1. YMg4Ni2 in No. 136: DFT (r2SCAN) electrons per atom (filled shells, Y 4d) 2.4, band centre from the Fermi level (filled shells, Y 4d) -1.84 eV, electrons per atom (filled shells, Ni 3d) 9.1, band centre from the Fermi level (filled shells, Ni 3d) -1.53 eV
2. Ti2Pd9Pt in No. 123: DFT (r2SCAN) plasma frequency 3.44 eV, rms Fermi velocity 3.00 ×10⁵ m/s, resistivity times mean free path 16.2 ×10⁻¹⁶ Ω m², lowest plasma frequency 2.08 eV, highest plasma frequency 3.94 eV, resistivity times mean free path along best axis 12.8 ×10⁻¹⁶ Ω m²
3. La8Zn2Ge in C2/m: DFT (r2SCAN) permittivity at 633 nm (ε1) -9.8, permittivity at 633 nm (ε2) 23
4. KTlTeO3 in No. 147: DFT (r2SCAN) volume 21 Å³ per atom
5. YPdCu in P-6m2: DFT (r2SCAN) mean interband ε2 from 800 to 2500 nm 30
6. Sr2CaWO6 in No. 87: r2SCAN+SOC r2SCAN gap with the coupling 3.48 eV; vs measured: Sr2CaWO6 (double perovskite, P21/c): band gap 3.51 eV (powder, optical gap quoted from earlier work)
7. Ca2SiO4 in No. 15: DFT (r2SCAN) field gradient Vzz (Si) -2.14 ×10²¹ V/m², field gradient's asymmetry (Si) 0.90
8. Y10Sb3Te3 in No. 189: r2SCAN+rVV10 mean Bader basin volume (Y) 20.4 Å³, mean Bader basin volume (Sb) 39.3 Å³, mean Bader basin volume (Te) 37.5 Å³
9. Ti3Mo2 in No. 166: DFT (r2SCAN) shear modulus 59.0 GPa, Young's modulus 158 GPa, Poisson ratio 0.33, density 6.87 g/cm³, hydrostatic bulk modulus 159 GPa, universal anisotropy index 0.42
10. Nb2MnFe3 in P63/mmc: r2SCAN+SOC spin magnetisation 0.30 T
11. Rb2MgHg3F12 in No. 166: DFT (r2SCAN) sizes of spin moments (with spin-orbit coupling, Hg) 0.22 μB, net spin moment (with spin-orbit coupling) 1.90 μB per formula unit
12. Na4Pa3NbN8 in No. 166: r2SCAN shifted to the HSE06 gap+SOC calculated onset above band gap 0.49 eV, onset of direct absorption at 10 per μm 2.93 eV, direct absorption at 589 nm 0.00 per μm, efficiency of an ideal solar cell 0.5 μm thick by direct absorption 8.8 %